Cu2 S1 Se3 Si1 Zn1 (space group Cm, monoclinic), +1.6% biaxial strain in the (001) plane, other dimensions held | HSE | theoretical electronic band gap 1.63 eV
Os1 V4 W1 (space group Cmmm, orthorhombic) | r²SCAN (remark: without LO-TO splitting) | highest Γ-point phonon frequency 349 1/cm
Ca1 O6 Ta2 (space group C2/m, monoclinic) | GGA-PBEsol (remark: without LO-TO splitting) | highest Γ-point phonon frequency 846 1/cm
pyrite-type SiN2, -2% uniaxial strain along [111] | r²SCAN+D3(BJ) | frequency of the lowest Γ-point optical mode (negative values denote imaginary frequencies) 425.0 1/cm | mean electronic dielectric constant ε_∞ 5.141 | directionally averaged long-wavelength refractive index 2.267 | double refraction (n_e − n_o) -0.026
In2 S2 Sc1 Te2 (space group Cm, monoclinic) | GGA-PBEsol (remark: without LO-TO splitting) | highest Γ-point phonon frequency 265 1/cm
Li1 Pt1 Sc1 Si1 (space group F-43m, cubic), +2% biaxial strain in the (001) plane | DSH | theoretical electronic band gap 1.25 eV
Ag8 Au2 In1 Sb1 (space group C2/m, monoclinic) | PET-MAD-S 1.6 (machine-learned potential) (remark: without LO-TO splitting) | highest Γ-point phonon frequency 149 1/cm
InSb-IV (space group Cmcm) | optPBE-vdW | volume 30.2 Å^3/atom [lab value: InSb (F-43m): volume = 34.12 Å³/atom (diffraction)]
NaInP2Se3S3 (space group P1), on the lattice of NaAlP2Se3S3 | PET-OMat-S+D3(BJ) (machine-learned potential) (remark: without LO-TO splitting) | highest Γ-point phonon frequency 559 1/cm
Rh1 V1 Zn1 (space group P4/nmm, tetragonal), -3% biaxial strain in the (001) plane | HSE (remark: without LO-TO splitting) | highest Γ-point phonon frequency 378 1/cm
Ag1 Al2 Cu1 Ni4 (space group Cmmm, orthorhombic) | LAK | N(E) within ~0.4 eV of E_F 0.396 states/eV per atom
ordered Mg0.5Zn0.5BeS2 (space group P-42m, tetragonal), +2% biaxial strain in the (001) plane, other dimensions held | SevenNet-0 (machine-learned potential) | strain energy 7.100 meV/atom | half-trace of the in-plane stress tensor (compression negative) 3.089 GPa
As1 Ir2 Sb1 Se2 (space group P21, monoclinic), -1.5% uniaxial strain along [001] | r²SCAN | maximum first-shell Sb–neighbour separation r_max 2.578 Å | mean ε_trans 0.284 %
Cr2 Ir1 Rh1 (space group P4/mmm, tetragonal) | HSE | N(E) within ~0.4 eV of E_F 0.543 states/eV per atom | highest Gamma-point phonon wavenumber of the calculated cell 246.0 1/cm
Cl3 Na1 Zn1 (space group R-3, rhombohedral) | LDA | c33 50.18 GPa | c44 12.95 GPa | ν_VRH 0.357 | v_L (polycrystal) 4.321 km/s | S-wave velocity of the polycrystalline material 2.038 km/s | Debye temperature Θ_D from the average sound velocity 248.7 K
HfFeIrTl (space group F-43m) | r²SCAN | N(E) within ~0.2 eV of E_F 0.307 states/eV per atom | Fermi-surface average of v_F 2.159 10⁵ m/s